compound, space group, system, experiment, functional, remark, result
cubic Cu3Ru, "Pm-3m, No. 221", -, -, BLYP, doubtful: it includes the strain energy of another functional's geometry, E_form 0.33 eV atom⁻¹
CdTiBr6, -, sheet, -, HSE03, -, electron affinity χ 5.24 eV
(001) scheelite-type zirconium orthogermanate surface, -, film thickness 10.5 Å, -, DFT (PBE), -, ionization potential (IP) 7.48 eV
tetragonal AgSb, "P4/mmm, No. 123", -, -, DFT-LDA, -, theoretical Eg 0.00 eV
Mg2Si, Fm-3m, -, formation enthalpy -67 kJ/mol, RPBE, doubtful: it includes the strain energy of another functional's geometry, E_form -0.15 eV atom⁻¹
rhombohedral BiInSe2Te, "R3m, No. 160", "sheet, 1 ML", -, optB86b-vdW, -, energy of cleavage 0.36 J/m2
(100) monoclinic NbW2Si6 surface, "C2/m, No. 12", film thickness 8.0 Å, -, DFT (PBE), -, surface energy 2.17 J/m2
(010) monoclinic CsGaSe3 surface, "P21/c, No. 14", film thickness 6.4 Å, -, vdW-DF-cx, -, electron affinity χ 1.97 eV
YScNb2O8, P2, -, -, DFT (PBEsol), -, average high-frequency dielectric constant 5.326; directionally averaged long-wavelength refractive index 2.308
tetragonal LaRu2As2, "I4/mmm, No. 139", "neutral interstitial Ru, 25 atoms per supercell", -, r2SCAN meta-GGA, -, maximum host-atom displacement 0.420 Å
monoclinic Ag5CuSn2, "Pm, No. 6", -, -, PET-OMAD-S (machine-learned potential), -, E_form -0.01 eV atom⁻¹
ScGe2NbTe8, Cm, -, -, PET-OMAD-S (machine-learned potential), -, E_form -0.40 eV atom⁻¹
MnNiF4, Cmmm, "neutral Mn-on-Ni antisite, 24-atom cell", -, RPBE, doubtful, theoretical largest gap near EF 0.887 eV
(111) gold surface, -, film thickness 18.8 Å, -, DFT (PBE), -, density of electronic states g(E) within roughly 0.2 eV on either side of the Fermi level 0.291 states/eV per atom
(11-20) rhombohedral InGaTe2 surface, "R-3m, No. 166", film thickness 4.3 Å, -, r2SCAN meta-GGA, -, ⟨dNN⟩ 2.872 Å; extent of the slab's atomic coordinates along the surface normal 2.879 Å; minimum nearest-neighbour distance 2.835 Å
(0001) hexagonal lanthanum(III) oxide surface, -, film thickness 18.5 Å, -, DFT-LDA, -, ionization potential (IP) 5.92 eV
L10 CoPt, P4/mmm, -, "a = 2.691, c = 3.684 Å (diffraction); CoPt (phase not stated): density 15.74 g/cm³ (annealed, partially ordered)", DFT (PBE), -, lattice parameter a 2.693 Å; c-axis length 3.730 Å; density ρ 15.59 g/cc; ⟨dNN⟩ 2.666 Å; minimum nearest-neighbour distance 2.666 Å
cubic Ca3Rh4Sn13, "Pm-3n, No. 223", "Pb substituting for Sn (12-fold site), 1 out of 26", -, DFT (PBE), doubtful: it includes the strain energy of another functional's geometry, substitution energy 0.05 eV
spinel zinc indate, -, -, -, DFT (PBE), -, density ρ 6.472 g/cc; ⟨dNN⟩ 2.096 Å; lattice parameter a 9.032 Å; average bond length from Zn to its 4 closest atoms 2.053 Å
trigonal ScInN2, "P3m1, No. 156", -, -, PW91, doubtful, harmonic average of the effective mass of holes over crystal directions 0.546 mₑ
(110) Heusler TiCo2Mn surface, "Fm-3m, No. 225", film thickness 4.1 Å, -, PW91, doubtful: it includes the strain energy of another functional's geometry, surface energy 2.12 J/m2
mercury(II) telluride, -, "(110) film, about 12 Å thick, with selenium in place of the outermost tellurium", -, SCAN, -, electron affinity χ 4.98 eV
SnGeO4, P2, -, -, DFT (PBE), -, E_form -1.45 eV atom⁻¹
NiZnSn2, -, "(10-10) film, about 7 Å thick, with aluminum in place of the outermost tin", -, DFT (PBEsol), -, ⟨dNN⟩ 2.444 Å; distance between the outermost atomic planes 4.502 Å; substituent–host NN distance in the slab 2.376 Å